Relaxed structures from a DFT study of interstitial Pd in RuSi (P213)

They can include metastable forms and reference structures, such as a clean host or a free molecule. Learned potentials proposed many of the starting structures, and made any amorphous part.

A periodic cell (PdRu36Si36, charge +2), relaxed in r2SCAN with forces of up to 0.11 eV/Å left:
73
Lattice="0 -4.7051 -9.4102 -9.4102 0 4.7051 -4.7051 9.4102 0" pbc="T T T"
Ru -5.246 2.893 -7.638
Si -2.838 -2.797 -7.45
Si -5.044 -4.378 -6.73
Si -5.13 0.404 -6.683
Si -5.142 5.096 -6.663
Ru -7.566 -0.529 -6.555
Ru -2.933 -0.568 -6.476
Ru -7.569 4.141 -6.536
Ru -6.31 -3.093 -5.408
Si -9.505 -1.639 -5.381
Ru -11.226 1.803 -5.27
Ru -6.446 1.873 -5.313
Ru -1.804 -2.929 -5.244
Si -4.24 -1.991 -5.098
Si -9.012 2.833 -5.135
Si -4.26 2.772 -5.085
Si -1.915 -0.442 -4.286
Si -11.342 4.232 -4.331
Si -6.605 4.265 -4.298
Ru -8.858 -4.214 -4.206
Si -11.382 -0.371 -4.231
Si -6.361 -0.092 -4.235
Ru -8.917 0.665 -4.21
Pd -7.802 -1.677 -4.079
Ru -4.108 0.542 -4.144
Ru -8.799 5.191 -4.148
Ru -4.156 5.239 -4.128
Ru -10.091 -1.858 -2.856
Ru -5.232 -1.898 -2.893
Ru -9.993 2.896 -2.898
Ru -5.26 2.882 -2.89
Ru -5.27 7.577 -2.916
Si -12.183 1.904 -2.759
Si -2.795 1.939 -2.792
Si -7.482 6.597 -2.765
Si -7.488 1.92 -2.739
Si -7.48 -3.062 -2.461
Si -9.822 0.377 -1.924
Si -5.125 0.353 -1.91
Si -9.787 5.094 -1.925
Si -5.111 5.089 -1.933
Ru -2.913 -0.607 -1.812
Ru -12.322 4.098 -1.781
Ru -7.592 4.116 -1.783
Ru -2.893 4.142 -1.78
Ru -7.581 -0.538 -1.7
Ru -1.877 1.714 -0.617
Ru -11.204 1.762 -0.561
Ru -6.485 6.469 -0.567
Ru -6.502 1.775 -0.544
Ru -11.177 6.429 -0.455
Si -4.296 7.479 -0.451
Si -9.015 -1.95 -0.41
Si -8.993 2.743 -0.444
Si -4.295 2.74 -0.448
Si -8.977 7.433 -0.43
Si -11.375 4.244 0.437
Si -6.623 4.272 0.426
Si -6.622 8.943 0.384
Si -6.644 -0.423 0.469
Ru -4.135 0.515 0.515
Ru -8.824 5.241 0.549
Ru -4.141 5.265 0.545
Ru -8.853 0.561 0.574
Ru -9.976 2.896 1.747
Ru -5.228 2.892 1.746
Ru -9.939 7.575 1.79
Si -7.449 1.934 1.925
Si -12.179 6.622 1.932
Si -7.444 6.631 1.898
Si -9.834 5.184 2.71
Si -9.823 0.367 2.765
Ru -12.317 8.809 2.871

A periodic cell (PdRu36Si36, charge +4), relaxed in r2SCAN with forces of up to 0.18 eV/Å left:
73
Lattice="0 -4.7051 -9.4102 -9.4102 0 4.7051 -4.7051 9.4102 0" pbc="T T T"
Ru -5.253 2.894 -7.636
Si -2.835 -2.816 -7.445
Si -5.058 -4.377 -6.733
Si -5.118 0.409 -6.691
Ru -7.551 -0.54 -6.555
Si -5.164 5.062 -6.619
Ru -2.909 -0.575 -6.487
Ru -7.584 4.137 -6.532
Ru -6.315 -3.056 -5.425
Si -9.489 -1.641 -5.395
Ru -11.224 1.802 -5.261
Ru -6.446 1.865 -5.309
Ru -1.809 -2.931 -5.231
Si -4.235 -1.977 -5.1
Si -9.01 2.833 -5.138
Si -4.259 2.769 -5.085
Si -1.91 -0.439 -4.285
Si -6.365 -0.117 -4.264
Si -11.347 4.255 -4.317
Si -6.622 4.261 -4.286
Ru -8.878 -4.212 -4.188
Si -11.365 -0.384 -4.219
Ru -4.11 0.545 -4.158
Ru -8.909 0.664 -4.218
Pd -7.805 -1.71 -4.052
Ru -8.818 5.208 -4.14
Ru -4.15 5.24 -4.125
Ru -5.25 -1.868 -2.891
Ru -9.986 2.904 -2.904
Ru -5.253 2.888 -2.892
Ru -5.264 7.575 -2.905
Ru -10.077 -1.909 -2.834
Si -12.177 1.903 -2.766
Si -2.783 1.932 -2.799
Si -7.484 6.594 -2.758
Si -7.479 1.919 -2.747
Si -7.642 -3.048 -2.37
Si -9.822 0.401 -1.946
Si -5.113 0.38 -1.922
Si -9.792 5.097 -1.924
Si -5.106 5.09 -1.93
Ru -2.909 -0.608 -1.829
Ru -12.323 4.088 -1.782
Ru -7.592 4.116 -1.787
Ru -2.882 4.135 -1.777
Ru -7.581 -0.536 -1.716
Ru -1.865 1.712 -0.623
Ru -11.198 1.761 -0.567
Ru -6.481 6.47 -0.566
Ru -6.5 1.775 -0.546
Si -8.988 2.743 -0.455
Si -4.287 2.741 -0.456
Ru -11.17 6.438 -0.464
Si -9.023 -1.931 -0.389
Si -8.972 7.436 -0.443
Si -4.291 7.487 -0.448
Si -11.365 4.245 0.431
Si -6.614 4.272 0.422
Si -6.624 8.928 0.37
Si -6.638 -0.429 0.465
Ru -4.134 0.511 0.511
Ru -8.821 5.246 0.547
Ru -4.133 5.27 0.539
Ru -8.849 0.559 0.563
Ru -9.969 2.898 1.737
Ru -5.212 2.886 1.743
Ru -9.942 7.567 1.788
Si -7.442 1.94 1.895
Si -12.187 6.621 1.943
Si -7.446 6.622 1.905
Si -9.826 5.187 2.707
Si -9.818 0.37 2.757
Ru -12.307 8.823 2.879

A periodic cell (PdRu36Si36), relaxed in r2SCAN with forces of up to 0.10 eV/Å left:
73
Lattice="0 -4.7051 -9.4102 -9.4102 0 4.7051 -4.7051 9.4102 0" pbc="T T T"
Ru -5.251 2.899 -7.655
Si -2.83 -2.77 -7.47
Si -5.029 -4.384 -6.73
Si -5.138 0.401 -6.672
Si -5.15 5.113 -6.705
Ru -7.542 -0.517 -6.561
Ru -2.929 -0.548 -6.47
Ru -7.56 4.155 -6.547
Ru -6.319 -3.101 -5.443
Si -9.401 -1.812 -5.374
Ru -1.793 -2.915 -5.269
Ru -11.193 1.805 -5.268
Ru -6.439 1.92 -5.31
Si -4.262 -1.978 -5.115
Si -8.992 2.829 -5.123
Si -4.259 2.801 -5.088
Si -11.357 -0.368 -4.269
Si -1.917 -0.42 -4.288
Si -11.349 4.252 -4.339
Si -6.591 4.29 -4.312
Ru -8.874 -4.2 -4.241
Si -6.382 -0.007 -4.168
Ru -8.787 5.208 -4.164
Ru -4.159 5.261 -4.151
Pd -7.712 -1.679 -4.063
Ru -4.109 0.561 -4.141
Ru -8.878 0.672 -4.134
Ru -5.206 -1.891 -2.889
Ru -10.085 -1.809 -2.887
Ru -9.994 2.933 -2.901
Ru -5.265 2.888 -2.88
Ru -5.273 7.594 -2.921
Si -12.178 1.926 -2.768
Si -2.799 1.967 -2.8
Si -7.479 6.614 -2.773
Si -7.488 1.964 -2.725
Si -7.557 -3.027 -2.403
Si -9.832 0.401 -1.923
Si -5.122 0.356 -1.896
Si -9.79 5.131 -1.946
Si -5.103 5.102 -1.942
Ru -2.91 -0.597 -1.81
Ru -12.318 4.124 -1.788
Ru -7.596 4.139 -1.788
Ru -2.881 4.177 -1.791
Ru -7.583 -0.517 -1.694
Ru -1.91 1.733 -0.623
Ru -11.205 1.788 -0.561
Ru -6.478 6.477 -0.577
Ru -6.496 1.796 -0.536
Si -4.285 2.754 -0.453
Si -9.02 -1.924 -0.402
Si -8.991 2.766 -0.435
Ru -11.161 6.444 -0.446
Si -8.963 7.431 -0.429
Si -4.285 7.478 -0.443
Si -11.371 4.264 0.442
Si -6.611 4.285 0.42
Si -6.626 8.958 0.377
Si -6.631 -0.411 0.47
Ru -4.142 0.514 0.514
Ru -4.124 5.27 0.549
Ru -8.855 0.572 0.573
Ru -8.81 5.247 0.554
Ru -5.209 2.892 1.741
Ru -9.972 2.907 1.758
Ru -9.922 7.569 1.794
Si -7.441 1.95 1.905
Si -12.154 6.606 1.931
Si -7.437 6.635 1.902
Si -9.81 0.376 2.777
Si -9.78 5.154 2.76
Ru -12.303 8.794 2.853

A periodic cell (PdRu36Si36, atomic moments summing to 2 μB), relaxed in r2SCAN with forces of up to 0.17 eV/Å left:
73
Lattice="0 -4.7051 -9.4102 -9.4102 0 4.7051 -4.7051 9.4102 0" pbc="T T T"
Ru -5.29 2.863 -7.623
Si -2.78 -2.738 -7.492
Si -5.064 -4.263 -6.671
Si -5.114 0.432 -6.671
Si -5.156 5.087 -6.669
Ru -7.59 -0.531 -6.523
Ru -2.911 -0.531 -6.506
Ru -7.58 4.15 -6.52
Ru -6.504 -2.871 -5.378
Ru -1.78 -2.896 -5.313
Ru -11.193 1.768 -5.312
Ru -6.506 1.781 -5.252
Si -8.985 -1.954 -5.174
Si -4.286 -1.929 -5.14
Si -8.946 2.762 -5.121
Si -4.356 2.685 -5.045
Si -11.198 4.05 -4.71
Si -11.347 -0.41 -4.324
Si -6.614 -0.406 -4.325
Si -1.93 -0.421 -4.308
Si -6.571 4.28 -4.314
Ru -8.898 -4.195 -4.192
Ru -8.84 0.568 -4.177
Ru -8.725 5.234 -4.195
Ru -4.125 0.537 -4.13
Ru -4.209 5.243 -4.118
Pd -11.076 5.367 -3.016
Si -7.729 -2.375 -2.889
Ru -10.003 -1.764 -2.934
Ru -5.208 -1.71 -2.889
Ru -9.945 2.854 -2.88
Ru -5.257 2.861 -2.874
Ru -5.288 7.612 -2.944
Si -12.185 1.93 -2.755
Si -2.747 1.943 -2.782
Si -7.453 6.687 -2.799
Si -7.477 1.919 -2.744
Si -9.859 0.473 -1.957
Si -5.093 0.448 -1.909
Si -5.111 5.105 -1.917
Ru -2.884 -0.528 -1.789
Ru -7.653 -0.429 -1.77
Ru -2.894 4.151 -1.815
Ru -7.492 4.104 -1.744
Si -9.399 5.274 -1.684
Ru -12.496 3.998 -1.626
Ru -1.78 1.818 -0.579
Ru -6.485 6.515 -0.579
Ru -11.215 1.774 -0.53
Ru -6.477 1.783 -0.519
Ru -11.272 6.52 -0.495
Si -8.976 -1.938 -0.411
Si -9.005 2.764 -0.436
Si -4.274 2.773 -0.426
Si -9.014 7.524 -0.419
Si -4.307 7.503 -0.426
Si -6.665 -0.421 0.427
Si -11.377 4.301 0.448
Si -6.588 4.326 0.445
Si -6.606 9.005 0.401
Ru -4.12 5.279 0.521
Ru -8.877 0.584 0.559
Ru -4.111 0.571 0.553
Ru -8.815 5.279 0.579
Ru -9.957 2.929 1.776
Ru -5.241 2.924 1.775
Ru -9.941 7.634 1.782
Si -7.474 1.973 1.872
Si -12.172 6.621 1.865
Si -7.468 6.658 1.94
Si -9.85 0.399 2.759
Si -9.799 5.113 2.761
Ru -12.352 8.819 2.784

A periodic cell (PdRu36Si36, charge -2), relaxed in r2SCAN with forces of up to 0.20 eV/Å left:
73
Lattice="0 -4.7051 -9.4102 -9.4102 0 4.7051 -4.7051 9.4102 0" pbc="T T T"
Ru -5.289 2.853 -7.619
Si -2.772 -2.741 -7.494
Si -5.059 -4.269 -6.668
Si -5.113 0.428 -6.659
Si -5.158 5.08 -6.665
Ru -7.585 -0.525 -6.521
Ru -2.912 -0.538 -6.505
Ru -7.575 4.147 -6.523
Ru -6.497 -2.879 -5.389
Ru -1.766 -2.888 -5.314
Ru -11.196 1.784 -5.331
Si -8.962 -1.964 -5.162
Ru -6.508 1.779 -5.245
Si -4.282 -1.94 -5.126
Si -8.958 2.793 -5.089
Si -4.358 2.679 -5.041
Si -11.244 4.049 -4.703
Si -11.334 -0.397 -4.332
Si -6.635 -0.404 -4.313
Si -1.934 -0.429 -4.312
Si -6.565 4.288 -4.317
Ru -8.902 -4.207 -4.19
Ru -8.853 0.58 -4.191
Ru -8.711 5.242 -4.208
Ru -4.124 0.539 -4.126
Ru -4.212 5.242 -4.104
Pd -11.078 5.37 -3.027
Ru -10 -1.764 -2.94
Ru -5.22 -1.701 -2.9
Ru -5.256 2.855 -2.877
Ru -5.289 7.612 -2.947
Si -7.743 -2.402 -2.802
Si -2.739 1.941 -2.781
Ru -9.959 2.841 -2.849
Si -7.453 6.681 -2.795
Si -12.188 1.927 -2.745
Si -7.484 1.924 -2.742
Si -9.871 0.475 -1.966
Si -5.092 0.449 -1.913
Si -5.107 5.097 -1.908
Ru -2.884 -0.531 -1.791
Ru -7.659 -0.398 -1.782
Ru -2.892 4.145 -1.811
Ru -7.459 4.112 -1.746
Si -9.402 5.229 -1.7
Ru -12.498 3.993 -1.617
Ru -1.77 1.817 -0.579
Ru -6.468 6.528 -0.578
Ru -11.224 1.766 -0.516
Ru -6.465 1.782 -0.516
Si -9.01 2.77 -0.456
Ru -11.315 6.515 -0.501
Si -8.961 -1.934 -0.406
Si -4.266 2.769 -0.422
Si -9.039 7.513 -0.445
Si -4.296 7.51 -0.424
Si -6.666 -0.416 0.413
Si -11.381 4.297 0.446
Si -6.58 4.337 0.447
Si -6.601 9 0.397
Ru -4.113 5.279 0.526
Ru -8.875 0.595 0.554
Ru -4.103 0.568 0.553
Ru -8.806 5.286 0.557
Ru -9.954 2.932 1.768
Ru -5.239 2.929 1.774
Ru -9.946 7.636 1.763
Si -7.472 1.983 1.869
Si -12.173 6.625 1.859
Si -7.47 6.655 1.944
Si -9.852 0.402 2.75
Si -9.791 5.12 2.751
Ru -12.351 8.825 2.766

A periodic cell (PdRu36Si36, charge -1, atomic moments summing to 1 μB), relaxed in r2SCAN:
73
Lattice="0 -4.7051 -9.4102 -9.4102 0 4.7051 -4.7051 9.4102 0" pbc="T T T"
Ru -5.247 2.902 -7.661
Si -2.83 -2.773 -7.471
Si -5.029 -4.386 -6.731
Si -5.144 0.399 -6.672
Si -5.152 5.121 -6.71
Ru -7.526 -0.529 -6.568
Ru -7.562 4.155 -6.553
Ru -2.932 -0.549 -6.469
Ru -6.315 -3.103 -5.444
Si -9.405 -1.819 -5.375
Ru -1.801 -2.918 -5.262
Ru -11.197 1.81 -5.267
Ru -6.432 1.93 -5.307
Si -4.261 -1.98 -5.113
Si -8.99 2.831 -5.12
Si -4.257 2.803 -5.085
Si -11.352 -0.367 -4.269
Si -1.917 -0.42 -4.291
Si -11.349 4.252 -4.34
Si -6.593 4.284 -4.316
Ru -8.867 -4.203 -4.247
Si -6.388 -0.003 -4.173
Ru -8.785 5.205 -4.159
Ru -4.164 5.265 -4.152
Pd -7.719 -1.675 -4.06
Ru -4.11 0.561 -4.141
Ru -8.888 0.678 -4.138
Ru -5.208 -1.889 -2.89
Ru -10.092 -1.82 -2.885
Ru -9.996 2.937 -2.899
Ru -5.262 2.891 -2.876
Ru -5.271 7.599 -2.924
Si -12.183 1.931 -2.769
Si -2.803 1.97 -2.8
Si -7.475 6.615 -2.774
Si -7.483 1.957 -2.725
Si -7.562 -3.024 -2.4
Si -9.827 0.396 -1.93
Si -5.125 0.354 -1.896
Si -9.787 5.133 -1.942
Si -5.105 5.105 -1.943
Ru -2.91 -0.6 -1.809
Ru -12.32 4.128 -1.782
Ru -7.595 4.136 -1.789
Ru -2.885 4.183 -1.791
Ru -7.571 -0.506 -1.693
Ru -1.922 1.734 -0.626
Ru -11.205 1.785 -0.567
Ru -6.476 6.475 -0.576
Ru -6.492 1.802 -0.533
Si -4.281 2.751 -0.452
Si -9.023 -1.919 -0.41
Si -8.993 2.767 -0.432
Ru -11.163 6.44 -0.442
Si -8.966 7.427 -0.431
Si -4.282 7.478 -0.445
Si -11.374 4.266 0.446
Si -6.607 4.278 0.419
Si -6.629 8.959 0.378
Si -6.631 -0.41 0.469
Ru -4.146 0.507 0.513
Ru -8.856 0.575 0.575
Ru -8.806 5.245 0.555
Ru -4.124 5.268 0.551
Ru -5.2 2.887 1.742
Ru -9.981 2.91 1.758
Ru -9.924 7.567 1.795
Si -7.434 1.946 1.904
Si -12.156 6.606 1.933
Si -7.43 6.629 1.905
Si -9.808 0.379 2.785
Si -9.765 5.153 2.772
Ru -12.301 8.795 2.848

A periodic cell (PdRu36Si36, charge +1, atomic moments summing to 1 μB), relaxed in r2SCAN:
73
Lattice="0 -4.7051 -9.4102 -9.4102 0 4.7051 -4.7051 9.4102 0" pbc="T T T"
Ru -5.253 2.888 -7.642
Si -2.84 -2.795 -7.455
Si -5.043 -4.384 -6.729
Si -5.137 0.397 -6.677
Si -5.143 5.097 -6.673
Ru -7.556 -0.526 -6.562
Ru -2.933 -0.566 -6.473
Ru -7.57 4.142 -6.538
Ru -6.311 -3.096 -5.414
Si -9.502 -1.655 -5.379
Ru -11.219 1.806 -5.268
Ru -6.445 1.888 -5.305
Ru -1.803 -2.931 -5.25
Si -4.247 -1.993 -5.106
Si -9.008 2.827 -5.128
Si -4.262 2.775 -5.083
Si -1.918 -0.44 -4.286
Si -11.345 4.237 -4.333
Si -6.602 4.267 -4.3
Ru -8.867 -4.221 -4.213
Si -11.378 -0.364 -4.231
Si -6.373 -0.084 -4.235
Ru -8.916 0.663 -4.181
Ru -8.795 5.192 -4.151
Pd -7.793 -1.687 -4.087
Ru -4.112 0.542 -4.143
Ru -4.158 5.241 -4.134
Ru -10.096 -1.851 -2.861
Ru -5.233 -1.903 -2.896
Ru -9.997 2.906 -2.897
Ru -5.26 2.878 -2.881
Ru -5.271 7.581 -2.919
Si -12.184 1.909 -2.76
Si -2.798 1.944 -2.794
Si -7.481 6.6 -2.769
Si -7.483 1.924 -2.735
Si -7.492 -3.059 -2.457
Si -5.132 0.346 -1.91
Si -9.824 0.379 -1.921
Si -9.789 5.1 -1.929
Si -5.106 5.088 -1.933
Ru -2.916 -0.609 -1.812
Ru -12.322 4.102 -1.779
Ru -7.594 4.117 -1.786
Ru -2.883 4.153 -1.78
Ru -7.581 -0.537 -1.7
Ru -1.889 1.712 -0.62
Ru -11.206 1.764 -0.56
Ru -6.484 6.467 -0.572
Ru -6.5 1.777 -0.539
Ru -11.175 6.432 -0.454
Si -9.017 -1.951 -0.413
Si -8.993 2.745 -0.442
Si -4.29 2.74 -0.45
Si -8.975 7.428 -0.429
Si -4.295 7.477 -0.443
Si -11.375 4.249 0.44
Si -6.62 4.27 0.421
Si -6.626 8.943 0.382
Si -6.641 -0.423 0.466
Ru -4.139 0.51 0.514
Ru -8.82 5.241 0.548
Ru -4.139 5.262 0.548
Ru -8.854 0.561 0.574
Ru -9.977 2.897 1.749
Ru -5.222 2.886 1.744
Ru -9.936 7.57 1.792
Si -7.449 1.936 1.924
Si -12.173 6.615 1.93
Si -7.442 6.627 1.902
Si -9.815 5.181 2.723
Si -9.817 0.367 2.772
Ru -12.314 8.803 2.865

A periodic cell (PdRu36Si36, charge +1, atomic moments summing to 3 μB), relaxed in r2SCAN with forces of up to 0.17 eV/Å left:
73
Lattice="0 -4.7051 -9.4102 -9.4102 0 4.7051 -4.7051 9.4102 0" pbc="T T T"
Ru -5.25 2.896 -7.65
Si -2.831 -2.802 -7.465
Si -5.044 -4.389 -6.734
Si -5.144 0.394 -6.681
Si -5.153 5.099 -6.669
Ru -7.535 -0.547 -6.565
Ru -2.928 -0.566 -6.478
Ru -7.576 4.14 -6.543
Ru -6.311 -3.095 -5.422
Si -9.49 -1.684 -5.383
Ru -11.219 1.814 -5.261
Ru -6.44 1.897 -5.306
Ru -1.813 -2.932 -5.249
Si -4.248 -1.989 -5.107
Si -9.002 2.826 -5.128
Si -4.262 2.78 -5.082
Si -1.92 -0.438 -4.29
Si -11.35 4.24 -4.327
Si -6.607 4.263 -4.303
Ru -8.866 -4.219 -4.21
Si -11.372 -0.359 -4.23
Si -6.382 -0.071 -4.231
Ru -8.911 0.664 -4.178
Pd -7.782 -1.7 -4.076
Ru -4.115 0.544 -4.149
Ru -8.798 5.195 -4.144
Ru -4.165 5.244 -4.134
Ru -10.086 -1.856 -2.87
Ru -5.24 -1.886 -2.896
Ru -9.994 2.913 -2.896
Ru -5.257 2.882 -2.879
Ru -5.269 7.587 -2.917
Si -12.192 1.916 -2.763
Si -2.803 1.945 -2.795
Si -7.475 6.597 -2.768
Si -7.477 1.925 -2.739
Si -7.545 -3.049 -2.416
Si -9.826 0.398 -1.931
Si -5.127 0.357 -1.91
Si -9.783 5.106 -1.923
Si -5.11 5.09 -1.932
Ru -2.917 -0.613 -1.821
Ru -12.325 4.104 -1.775
Ru -7.594 4.114 -1.781
Ru -2.886 4.157 -1.778
Ru -7.588 -0.538 -1.708
Ru -1.901 1.712 -0.624
Ru -11.209 1.766 -0.566
Ru -6.486 6.466 -0.571
Ru -6.499 1.776 -0.54
Si -4.288 2.736 -0.452
Ru -11.169 6.431 -0.45
Si -9.025 -1.942 -0.405
Si -8.995 2.748 -0.441
Si -8.973 7.426 -0.434
Si -4.29 7.478 -0.448
Si -11.38 4.252 0.446
Si -6.612 4.265 0.423
Si -6.633 8.936 0.374
Si -6.638 -0.428 0.463
Ru -4.145 0.496 0.511
Ru -4.141 5.262 0.548
Ru -8.856 0.564 0.571
Ru -8.817 5.241 0.555
Ru -9.985 2.901 1.747
Ru -5.207 2.872 1.743
Ru -9.939 7.558 1.793
Si -7.436 1.927 1.908
Si -12.179 6.607 1.939
Si -7.431 6.615 1.904
Si -9.794 5.176 2.744
Si -9.811 0.373 2.778
Ru -12.304 8.808 2.856

A periodic cell (PdRu36Si36, charge +3, atomic moments summing to 1 μB), relaxed in r2SCAN with forces of up to 0.14 eV/Å left:
73
Lattice="0 -4.7051 -9.4102 -9.4102 0 4.7051 -4.7051 9.4102 0" pbc="T T T"
Ru -5.248 2.897 -7.64
Si -2.833 -2.801 -7.454
Si -5.047 -4.376 -6.731
Si -5.128 0.404 -6.685
Si -5.144 5.09 -6.651
Ru -7.563 -0.536 -6.553
Ru -2.925 -0.571 -6.48
Ru -7.573 4.141 -6.537
Ru -6.317 -3.088 -5.411
Si -9.497 -1.646 -5.388
Ru -11.225 1.805 -5.263
Ru -6.447 1.87 -5.315
Ru -1.805 -2.928 -5.247
Si -4.243 -1.986 -5.101
Si -9.01 2.834 -5.138
Si -4.262 2.771 -5.086
Si -1.914 -0.442 -4.286
Si -11.344 4.233 -4.323
Si -6.608 4.266 -4.296
Ru -8.86 -4.21 -4.199
Si -11.381 -0.372 -4.226
Si -6.365 -0.087 -4.228
Ru -8.913 0.666 -4.208
Pd -7.797 -1.683 -4.071
Ru -4.109 0.542 -4.15
Ru -8.803 5.197 -4.146
Ru -4.155 5.237 -4.127
Ru -10.079 -1.865 -2.858
Ru -5.24 -1.887 -2.892
Ru -9.989 2.899 -2.898
Ru -5.26 2.883 -2.891
Ru -5.269 7.576 -2.913
Si -12.184 1.903 -2.759
Si -2.794 1.937 -2.794
Si -7.482 6.596 -2.764
Si -7.487 1.922 -2.74
Si -7.508 -3.061 -2.443
Si -9.824 0.392 -1.928
Si -5.12 0.365 -1.912
Si -9.786 5.094 -1.923
Si -5.113 5.088 -1.931
Ru -2.912 -0.607 -1.82
Ru -12.322 4.095 -1.78
Ru -7.593 4.116 -1.782
Ru -2.891 4.14 -1.778
Ru -7.584 -0.544 -1.705
Ru -1.875 1.713 -0.619
Ru -11.206 1.762 -0.561
Ru -6.487 6.47 -0.566
Ru -6.503 1.772 -0.544
Ru -11.172 6.433 -0.457
Si -4.296 7.482 -0.452
Si -9.016 -1.948 -0.402
Si -8.992 2.743 -0.447
Si -4.295 2.742 -0.448
Si -8.973 7.435 -0.432
Si -11.375 4.243 0.437
Si -6.62 4.272 0.426
Si -6.625 8.938 0.379
Si -6.639 -0.426 0.468
Ru -4.135 0.513 0.514
Ru -4.142 5.267 0.544
Ru -8.852 0.559 0.567
Ru -8.825 5.242 0.551
Ru -9.975 2.895 1.743
Ru -5.224 2.889 1.747
Ru -9.94 7.57 1.791
Si -7.446 1.933 1.913
Si -12.183 6.617 1.937
Si -7.442 6.625 1.899
Si -9.833 5.183 2.711
Si -9.821 0.368 2.76
Ru -12.311 8.814 2.87

A periodic cell (PdRu36Si36, charge +2), relaxed in r2SCAN with forces of up to 0.21 eV/Å left:
73
Lattice="0 -4.7051 -9.4102 -9.4102 0 4.7051 -4.7051 9.4102 0" pbc="T T T"
Ru -5.341 2.906 -7.593
Si -2.813 -2.808 -7.46
Si -5.18 -4.348 -6.593
Si -5.163 0.354 -6.559
Si -5.192 5.086 -6.604
Ru -2.948 -0.589 -6.475
Ru -7.683 4.105 -6.463
Ru -7.54 -0.633 -6.409
Ru -1.868 -2.934 -5.252
Ru -6.516 -2.965 -5.176
Ru -11.3 1.751 -5.167
Ru -6.528 1.774 -5.229
Si -9.026 -1.994 -5.099
Si -4.314 -1.983 -5.098
Si -4.349 2.777 -5.092
Si -9.033 2.755 -5.038
Si -1.987 -0.476 -4.268
Si -6.648 4.262 -4.291
Si -6.618 -0.435 -4.217
Si -11.406 4.222 -4.233
Ru -4.197 5.268 -4.214
Ru -8.907 -4.168 -4.112
Si -11.398 -0.412 -4.135
Ru -8.841 0.505 -4.073
Ru -4.154 0.561 -4.124
Ru -8.862 5.224 -4.12
Ru -10 -1.834 -2.887
Ru -5.245 -1.827 -2.881
Ru -5.306 2.873 -2.885
Ru -5.327 7.591 -2.874
Si -7.487 -2.808 -2.781
Si -12.222 1.88 -2.788
Si -2.765 1.979 -2.76
Ru -9.978 2.876 -2.846
Si -7.488 1.92 -2.747
Si -7.527 6.641 -2.746
Si -9.785 5.131 -1.971
Si -5.271 5.128 -1.988
Si -9.82 0.343 -1.881
Si -5.129 0.397 -1.923
Ru -12.403 4.074 -1.87
Ru -7.602 -0.634 -1.772
Ru -2.918 -0.547 -1.769
Ru -7.607 4.122 -1.764
Pd -3.224 4.033 -1.461
Ru -11.234 1.695 -0.551
Ru -11.203 6.429 -0.592
Ru -6.545 1.723 -0.53
Ru -1.833 1.771 -0.517
Ru -6.544 6.496 -0.538
Si -9.083 -1.947 -0.432
Si -8.928 2.632 -0.434
Si -8.989 7.471 -0.419
Si -4.419 2.616 -0.261
Si -4.321 7.452 -0.338
Si -11.07 3.956 -0.086
Si -6.638 -0.47 0.424
Si -6.611 4.249 0.449
Si -6.666 8.991 0.439
Ru -8.86 0.466 0.539
Ru -4.193 0.465 0.605
Ru -8.81 5.202 0.573
Ru -4.287 5.227 0.672
Ru -11.167 5.163 1.691
Ru -9.829 2.81 1.815
Ru -9.984 7.532 1.82
Ru -5.314 2.803 1.878
Si -7.52 1.856 2.008
Si -7.474 6.625 1.95
Si -12.455 6.916 1.951
Si -9.871 0.448 2.771
Ru -12.378 8.92 2.973
Si -9.47 5.242 3.066

A periodic cell (PdRu36Si36, charge +2), relaxed in r2SCAN with forces of up to 0.14 eV/Å left:
73
Lattice="0 -4.7051 -9.4102 -9.4102 0 4.7051 -4.7051 9.4102 0" pbc="T T T"
Ru -5.247 2.919 -7.645
Si -2.771 -2.73 -7.484
Si -2.888 1.963 -7.446
Si -5.171 -4.243 -6.663
Si -5.11 0.41 -6.691
Si -5.174 5.195 -6.722
Ru -7.604 4.167 -6.558
Ru -7.648 -0.526 -6.509
Ru -2.927 -0.507 -6.511
Si -9.34 2.761 -5.441
Ru -6.565 -2.853 -5.261
Ru -1.765 -2.747 -5.271
Ru -6.415 1.722 -5.333
Ru -11.354 1.781 -5.295
Si -9.034 -1.891 -5.14
Si -4.359 -1.769 -5.11
Si -4.272 2.765 -5.107
Si -6.266 4.535 -4.523
Si -11.4 -0.412 -4.302
Si -6.665 -0.414 -4.299
Si -1.953 -0.39 -4.275
Si -11.42 4.331 -4.263
Ru -8.88 -4.092 -4.155
Ru -8.895 0.605 -4.183
Pd -9.023 5.482 -4.166
Ru -4.148 0.575 -4.111
Ru -4.125 5.294 -4.145
Ru -7.854 3.196 -3.94
Ru -9.99 -1.732 -2.945
Ru -10.136 2.896 -2.866
Ru -5.298 2.907 -2.853
Ru -5.278 7.629 -2.862
Si -7.494 -2.744 -2.772
Ru -5.297 -1.721 -2.849
Si -7.48 6.648 -2.758
Si -2.808 1.947 -2.733
Si -7.47 1.672 -2.455
Si -9.892 0.449 -1.935
Si -5.084 0.455 -1.877
Si -9.867 5.133 -1.873
Si -5.152 5.138 -1.913
Ru -7.657 -0.559 -1.786
Ru -2.903 -0.547 -1.775
Ru -2.953 4.146 -1.795
Ru -12.373 4.199 -1.772
Ru -7.642 4.163 -1.617
Ru -11.246 6.529 -0.555
Ru -11.257 1.83 -0.525
Ru -1.825 1.809 -0.544
Ru -6.55 6.525 -0.535
Si -9 -1.873 -0.367
Ru -6.492 1.757 -0.436
Si -9.062 2.78 -0.373
Si -4.299 2.777 -0.39
Si -9.022 7.496 -0.427
Si -4.341 7.493 -0.433
Si -6.721 -0.42 0.446
Si -11.359 4.307 0.418
Si -6.658 9.013 0.441
Si -6.656 4.343 0.52
Ru -4.195 5.256 0.541
Ru -8.903 0.58 0.583
Ru -4.146 0.578 0.581
Ru -8.904 5.308 0.602
Ru -10.033 7.639 1.749
Ru -10.01 2.916 1.812
Ru -5.276 2.911 1.822
Si -12.251 6.698 1.935
Si -7.453 6.658 1.909
Si -7.514 1.97 1.952
Si -9.857 0.439 2.788
Si -9.895 5.097 2.786
Ru -12.35 8.905 2.926
